Computed values

When orthorhombic Sr₃Bi₂O(120) [Pbam] is calculated with DFT-r2SCAN, the surface energy is 0.54 J/m².
When tetragonal MnAl₃ [I4/mmm] is calculated with DFT-r2SCAN, the computed band gap is 0.00 eV. Experiment gives MnAl3 (phase not stated) a band gap of 0 eV (metallic, no gap).
We ran DFT-r2SCAN on tetragonal ZnGa₂SiN₄ [I-42m] and found that its volume is 10.8 Å³ per atom.
We ran DFT-HSE06 on wurtzite GaN [P6₃mc] and found that its computed least direct gap is 3.20 eV and its computed band gap with spin-orbit coupling is 3.19 eV. As measured, it has a band gap of 3.34 eV and a band gap of 3.45 eV (hexagonal).